Computed values

Calculations on NiAs-type MgTe [P63/mmc] (+3% biaxial strain in the (11-20) plane) with hybrid DFT (HSE06) yield a calculated smallest direct gap of 2.435 eV. When unstrained MgTe (F-43m) is measured, the band gap is 3.5 eV (quoted in the Experimental column of Table 1).

Calculations on AlB2 [P6/mmm] with DFT (PBEsol) yield a volume of 8.5 Å³ per atom.